Task: estimate the r²SCAN result for Y2TaNbSe8 [C2].
Answer: formation energy from the elements -1.30 eV per atom

Task: estimate the PBEsol result for monoclinic Pd-Zn-Hg compound Pd₁₀ZnHg [C2/m, No. 12].
Answer: DOS near E_F (about ±0.4 eV) 1.166 states/eV per atom, polycrystalline shear modulus in the Voigt-Reuss-Hill approximation 52.70 GPa, Hill-averaged Young's modulus 144.6 GPa, Γ-point frequency of the computational cell's topmost phonon branch 224.2 1/cm, enthalpy of mixing ΔH_mix from the C2/m end members Pd₅Zn and Pd₅Hg 0.026 meV atom⁻¹ and Poisson's ratio from the Hill-averaged bulk and shear moduli 0.372

Q: What does WC give for Al2B3N5 [I-4m2]?
A: The calculated lowest direct band-gap energy E_dir is 3.217 eV.

Q: What does rev-vdW-DF2 give for triclinic Ti-Ta-Mo compound TiTa₄Mo [P1̄, No. 2]?
A: The DOS near E_F (about ±0.4 eV) is 1.264 states/eV per atom.

Task: estimate the optPBE-vdW result for antiperovskite Ca₃SnO [Pm3̄m, No. 221] ((110)-plane biaxial strain: +0.75%) (remark: without LO-TO splitting).
Answer: highest optical phonon frequency at Γ 289 1/cm

Task: estimate the r²SCAN result for RbYS2 [P63/mmc] (+2.25% biaxial strain in the (10-10) plane).
Answer: V/N 28.2 Å^3/atom
Experimentally, unstrained RbYS2 (R-3m) has a volume of 26.95 Å³/atom (302 K, diffraction).

Task: estimate the PBEsol0 result for monoclinic Ba₄RhAsBrCl [P2/m, No. 10].
Answer: calculated lowest direct band-gap energy E_dir 2.064 eV

Task: estimate the MACE-MPA-0 (machine-learned potential) result for trigonal Al₂AsSb [P3m1, No. 156].
Answer: lowest zone-center optical phonon frequency (negative if imaginary) 64.25 1/cm

Task: estimate the PBEsol result for monoclinic Sr₂Ca₄Te₅Se [C2/m, No. 12].
Answer: bulk modulus K 40 GPa

Q: What does AM05 give for tetragonal Ti-Ru-Al compound Ti₄Ru₃Al [P4/mmm, No. 123]?
A: The V/N is 14.4 Å^3/atom.

Q: What does rVV10 give for ZrSe2 [R-3m] (on the lattice of ZrS2) (remark: without LO-TO splitting)?
A: The highest optical phonon frequency at Γ is 266 1/cm.

Task: estimate the PET-MAD-S 1.6 (machine-learned potential) result for rhombohedral Sr-Pd compound SrPd [R3̄m, No. 166].
Answer: formation energy from the elements -0.52 eV per atom

Q: What does BEEF-vdW give for alpha-ThSi2-type lanthanum disilicide?
A: The V/N is 21.7 Å^3/atom.

Task: estimate the HSE06 result for Ir2ZnGa [P4/mmm] (remark: without LO-TO splitting).
Answer: highest optical phonon frequency at Γ 251 1/cm

Task: estimate the PBEsol result for orthorhombic Pt₂GeSi [Pmn2₁, No. 31].
Answer: formation energy from the elements -0.62 eV per atom

Task: estimate the r²SCAN result for monoclinic Sr₂In₂O₂Te₃ [C2/m, No. 12].
Answer: formation energy from the elements -1.58 eV per atom

Q: What does PBEsol give for triclinic Bi₂Sb₄O₈S [P1̄, No. 2]?
A: The calculated density is 6.698 g cm⁻³, the nearest-neighbor distance averaged over all atoms is 2.096 Å, the lattice constant a is 6.659 Å, the cell parameter along the b axis is 6.810 Å, the lattice parameter c is 7.713 Å and the average distance between Bi and its 5 nearest neighbours is 2.354 Å.

Q: What does HSE06 give for full-Heusler TiRu₂Ge (+3.6% [110]/[001] shear strain)?
A: The lowest zone-center optical phonon frequency (negative if imaginary) is 195.4 1/cm.

Q: What does HSE06 give for orthorhombic MnNiO₂ (manganese nickel oxide) [Cmmm, No. 65] (P = 8 GPa)?
A: The V/N is 9.7 Å^3/atom.

Q: What does HSE06 give for rhombohedral RbCrF₆ (rubidium chromium fluoride) [R3̄, No. 148] ((0001)-plane biaxial strain: -2.4%)?
A: The calculated electronic band gap is 2.90 eV.

Q: What does r²SCAN give for trigonal KNaAg₂Te₂ (potassium sodium silver telluride) [P3̄m1, No. 164]?
A: The conduction-band effective mass is 0.11 mₑ.

Task: estimate the rVV10 result for TiVBr6 [P-31m] (on the lattice of HfVBr6).
Answer: net magnetization 0.00 Bohr magnetons per atom

Q: What does PET-OMat-S (machine-learned potential) give for rhombohedral InAl₄P₂N₃ [R3m, No. 160]?
A: The bulk modulus K is 111 GPa.

Task: estimate the HSE06 result for In4GaAs4Sb [R3m].
Answer: calculated electronic band gap 0.00 eV

Q: What does PBEsol give for Fe7Ni [Im-3m]?
A: The net magnetization is 2.11 Bohr magnetons per atom.

Q: What does rev-vdW-DF2 give for tetragonal nickel monoboride [I4₁/amd, No. 141]?
A: The DOS near E_F (about ±0.2 eV) is 0.591 states/eV per atom and the total energy with respect to the Cmcm structure is 14.17 meV atom⁻¹.

Q: What does LDA give for MgCd2Se2Te [Imm2] (remark: doubtful: it includes the strain energy of another functional's geometry)?
A: The formation energy from the elements is -0.65 eV per atom.

Task: estimate the MACE-MPA-0 (machine-learned potential) result for orthorhombic Mo₂WH₃ (molybdenum tungsten hydride) [Cmcm, No. 63].
Answer: aggregate shear-wave velocity V_S 3.139 km s⁻¹ and Debye temperature Θ_D from the average sound velocity 507.8 K

Task: estimate the LDA result for YCuSe2 [R-3m].
Answer: lowest zone-center optical phonon frequency (negative if imaginary) 51.94 1/cm

Task: estimate the LDA result for La2AsSe [P4/mmm] (remark: without LO-TO splitting).
Answer: highest optical phonon frequency at Γ 187 1/cm

Q: What does mBEEF give for orthorhombic VHf₂WC₄ (vanadium hafnium tungsten carbide) [Pmmm, No. 47] (remark: doubtful: it includes the strain energy of another functional's geometry)?
A: The formation energy from the elements is -0.49 eV per atom.

Task: estimate the r²SCAN result for CaNi2PtAl2 [Cmmm].
Answer: V/N 15.7 Å^3/atom